First-principles data

1. GeScBiTe4 (space group F222): PET-OMat-S (machine-learned potential) volume 32.2 A^3/atom
2. In2AlGaAsSb3 (space group #38), strained +3.6% in shear between [001] and [010]: LDA theoretical band gap 0.00 eV
3. hexagonal cadmium sulphide: AM05 GH 18.47 GPa, Hill-averaged Young's modulus 50.16 GPa, elastic tensor component C11 85.06 GPa, elastic tensor component C12 49.30 GPa, elastic tensor component C13 41.59 GPa [expt.: shear modulus 15 GPa (hexagonal, 293 K, polycrystal average from single-crystal data), Young's modulus 45 GPa, C11 90.7 GPa, C12 58.1 GPa (wurtzite, 300 K), C13 45.67 GPa (wurtzite, single crystal, 300 K, adiabatic)]
4. SiGe (space group #53): PBEsol theoretical Eg (direct) 0.504 eV
5. Sn2Ge3Si3 (space group Pm): GFN1-xTB (tight binding) (remark: without LO-TO splitting) ω_max(Γ) 407 cm⁻¹
6. SnSi5C6 (space group #156), +2.4% biaxial strain in (0001), no Poisson relaxation: PBE CBM effective mass 0.40 m_0
7. Ge3SiO8 (space group Immm), -3.6% uniaxial strain along [100], other dimensions held: PBE0@PBE theoretical band gap 5.23 eV
8. NbNi3 (space group #221), under 7.5 GPa pressure: r2SCAN density of states within about 0.2 eV of the Fermi energy 1.355 states/eV per atom, mean magnitude of the group velocity on the Fermi surface 1.762 10⁵ m/s, degree of spin polarisation around EF 63.35 %, largest local magnetic moment (spin contribution) 0.416 μB
9. NbIr3 (space group #221), under 7.5 GPa pressure: PBEsol density of states within about 0.2 eV of the Fermi energy 0.380 states/eV per atom, mean magnitude of the group velocity on the Fermi surface 6.265 10⁵ m/s, GH 237.2 GPa, Hill-averaged Young's modulus 589.2 GPa, elastic tensor component C11 614.0 GPa, elastic tensor component C12 264.2 GPa
10. PtFe5 (space group #164): MACE-MPA-0 (machine-learned potential) heat of formation 0.08 eV per atom
11. TlTaS3 (space group #62), uniaxial strain ∥ [100]: +1.5%: r2SCAN a-axis length 9.465 Å, b 3.520 Å, lattice parameter c 14.32 Å, crystallographic density Dx 6.701 g/cm^3, average distance from each atom to its closest neighbor 2.512 Å, minimum distance from S to its nearest neighbors 2.240 Å [expt.: TlTaS3 (Pnma): a = 9.228, b = 3.503, c = 14.209 Å (diffraction, on the paper's own axes)]
12. CdI2-type hafnium disulphide, +1% biaxial strain in (0001), no Poisson relaxation: LDA strain energy per atom 2.096 meV atom⁻¹, average of the two in-plane principal stresses (tension taken as positive) 1.745 GPa
13. Cu2BrI (space group #160): PET-OMat-S (machine-learned potential) softest optical mode frequency at q = 0 (negative if unstable) 28.74 cm⁻¹
14. WMo3Te8 (space group #25): rev-vdW-DF2 volume 25.4 A^3/atom
15. In2GaSc3N6 (space group #8): PBEsol CBM effective mass 0.28 m_0
16. SrTl (space group Pm-3m), -1.2% biaxial strain in the (001) plane: MACE-MPA-0 (machine-learned potential) (remark: without LO-TO splitting) ω_max(Γ) 85 cm⁻¹
17. Al3P2As (space group #156), +2.25% biaxial strain in (10-10), no Poisson relaxation: HSE06@PBE theoretical Eg (direct) 2.928 eV
18. Cu2InGaO4 (space group P-3m1): SevenNet-0+D3(BJ) (machine-learned potential) elastic tensor component C44 10.85 GPa, Poisson's ratio (Voigt–Reuss–Hill average) 0.401, polycrystalline P-wave velocity 5.369 km s⁻¹, transverse wave speed cT in a polycrystalline solid 2.187 km s⁻¹, Debye temperature from elastic constants 317.7 K
19. aluminium oxychloride (space group #59), uniaxial strain ∥ [100]: +2%: MACE-MPA-0+D3(BJ) (machine-learned potential) strain energy per atom 3.262 meV atom⁻¹, σ_uniaxial (tensile > 0) 3.307 GPa
20. Sc3InN4 (space group #12): PBE0 theoretical Eg (direct) 3.142 eV
21. BN (space group P-6m2), +0.75% shear strain between [1-100] and [0001]: GW (G₀W₀@PBEsol) theoretical band gap 5.94 eV [expt.: unstrained BN (P-6m2): optical gap 6.04 eV (deep-UV cryogenic micro-photoluminescence of the exciton)]
22. Cd4Hg2SeS5 (space group #156), +1.5% equibiaxial strain in (11-20): PBE volume 27.6 A^3/atom
23. ZrCo6Ge3Si3 (space group #187), +1.6% equibiaxial strain in (0001): r2SCAN strain energy per atom 6.670 meV atom⁻¹, average of the two in-plane principal stresses (tension taken as positive) 5.358 GPa
24. gallium(III) phosphide (space group #166), +1.5% biaxial strain in (0001), no Poisson relaxation: HSE06@PBE theoretical band gap 1.55 eV [expt.: unstrained GaP (F-43m): band gap 2.26 eV (approximate)]